Computed values

compound	symmetry	case	theory	remark	result	experiment
ZnCd₃In₂P₂N₈	P1	-	DFT (PBEsol)	-	volume 13 Å³ per atom	-
L12 TiPd₃	Pm-3m	+1.5% uniaxial strain parallel to [111]	r2SCAN meta-GGA	-	lattice constant a 3.903 Å; density 10.25 g/cm³; mean distance to the nearest neighbour 2.743 Å; shortest distance from Ti to its first shell of neighbours 2.743 Å; longest distance from Ti to its first shell of neighbours 2.777 Å; mean transverse strain -0.358 %	unstrained TiPd3 (Pm-3m): a = 3.82 Å (diffraction)
CaSnSeTe	Pmm2	-	DFT (PBEsol)	-	lowest optical phonon at the zone centre (negative if imaginary) 36.91 cm⁻¹	-
CuSbAs2	I-42d	-	DFT (PBEsol)	-	elastic constant C33 94.64 GPa; elastic constant C44 33.40 GPa; Poisson's ratio (Hill average) 0.328; longitudinal speed of sound in a polycrystal 4.220 km/s; transverse speed of sound in a polycrystal 2.137 km/s; elastic Debye temperature 247.8 K	-
half-Heusler ScPtSb	F-43m	-	WC	-	energy of formation -1.2 eV per atom	-
ZrSi₃C₄	P-4m2	-	DFT (PBEsol)	doubtful	static permittivity 16	-
PdPtF₆	R-3	-	r²SCAN+SOC	-	density of states within about 0.2 eV of the Fermi level 1.095 states/eV per atom	-
La4Ti4SiGeO18	Cm	-	MACE-MPA-0 (machine-learned potential)	-	volume 13 Å³ per atom	-
metallic silver	R-3m	-	WC	-	density of states within about 0.2 eV of the Fermi level 0.280 states/eV per atom	-
Sr3Lu4O9	R3	-	TASK	-	calculated smallest direct gap 5.609 eV	-
CaMg₂PAs	P3m1	-	r2SCAN meta-GGA	-	energy of formation -1.1 eV per atom	-
K2ScBiTe4	P2/m	-	DFT-LDA	-	calculated band gap 1.4 eV	-
Li₂Sc₂STe₃	C2	-	r2SCAN meta-GGA	-	density 3.497 g/cm³; mean distance to the nearest neighbour 2.590 Å; lattice constant a 13.84 Å; lattice constant b 6.320 Å; lattice constant c 6.317 Å; β of the conventional cell 117.0 °	-
Ruddlesden–Popper Sr3Ti2O7	I4/mmm	-1.6% biaxial strain in the (001) plane	r2SCAN meta-GGA	without LO-TO splitting	top optical phonon 671 cm⁻¹	-
Mn₃MoRu₂	P4/mmm	-	PET-OMat-S (machine-learned potential)	-	lowest optical phonon at the zone centre (negative if imaginary) 117.0 cm⁻¹	-
Ag₃Cl₂At	Imm2	-	r2SCAN meta-GGA	-	energy of formation -0.5 eV per atom	-
BaIr2Cu	R3m	-3.6% biaxial strain in the (0001) plane, other dimensions held	r²SCAN-L	-	calculated band gap 0.0 eV	-
InGa₃P₃Sb	R3m	-	GFN1-xTB (tight binding)	-	volume 24 Å³ per atom	-
Ba3STe2	I4/mmm	-	r2SCAN meta-GGA	-	calculated band gap 2.0 eV	-
BaSr₃Mg₂Sb₄	Cm	-	DFT (PBEsol)	doubtful	static permittivity 16	-
CsK2In2I5	C2/m	-	PET-MAD-S 1.6 (machine-learned potential)	-	volume 46 Å³ per atom	-
RbBaBO₃	C2/m	-	OFR2	-	volume 16 Å³ per atom	-
W₂S₃Te	Pm	-	optPBE-vdW	-	volume 21 Å³ per atom	-
Y₂Cu₂In	Immm	-	PET-OMat-S (machine-learned potential)	without LO-TO splitting	top optical phonon 200 cm⁻¹	-